Calculated properties

GdGaAl22Ge6O48 (space group P1) was studied in HSE, where its calculated electronic band gap equals 5.20 eV.

Within r2SCAN+rVV10, orthorhombic GaVI2Br (space group Cmcm, orthorhombic) is found to have a CBM effective mass of 0.86 m₀.

Within r2SCAN+rVV10, tetragonal KIn(SH)4 (space group I-4, tetragonal) is found to have a hole self-trapping energy of 0.40 eV and an energy of the self-trapped hole level above the valence band maximum of 1.68 eV.

Within r²SCAN, monoclinic Gd15Ti9O40 (space group Pm, monoclinic) is found to have a mass density of 6.49 g/cm^3, an energy above the convex hull of competing phases of 22 meV atom⁻¹ and a cohesive energy Ec of 6.99 eV/atom.

Within r²SCAN, Cr3Ir2Au2 (space group I4/mmm) is found to have a mass density of 14.89 g/cm^3, an energy above the convex hull of competing phases of 38 meV atom⁻¹, a cohesive energy Ec of 4.66 eV/atom and a Fermi-level density of states of 0.80 per eV per atom.

Within r2SCAN+U+rVV10, monoclinic Ca2Cu(PO4)2 (space group C2/m, monoclinic) is found to have a max. atomic moment of 0.72 μ_B, a magnetization of 0.00 T and an energy of the lowest non-ferromagnetic order relative to the ferromagnetic state of -12 meV per magnetic atom.

Within r2SCAN+U, the (11-23) facet of rhombohedral Sc3MoO6 (space group R-3, rhombohedral) is found to have a surface energy per unit area of 1.45 J/m².

A neutral Pt vacancy in BaPt5 (space group P6/mmm) was studied in r²SCAN, where its ΔM_tot per vacancy equals 0.00 μ_B.

Within r²SCAN, the (111) facet of tetragonal NiCu2N (space group P4/mmm, tetragonal) is found to have an E_vac − EF of 5.75 eV.

Nb5Ge3B (space group Pnma) was studied in r²SCAN, where its G-modulus equals 79 GPa and its Young's modulus equals 206 GPa.

TiCr4As3S (space group C2/m) was studied in GGA-PBEsol, where its volume per atom equals 13.9 Å^3/atom.

orthorhombic BaYCuTe3 (space group Cmcm, orthorhombic) was studied in r2SCAN+rVV10, where its volume per atom equals 30.9 Å^3/atom. When BaYCuTe3 (Cmcm) is measured, the volume is 30.44 Å³/atom (diffraction).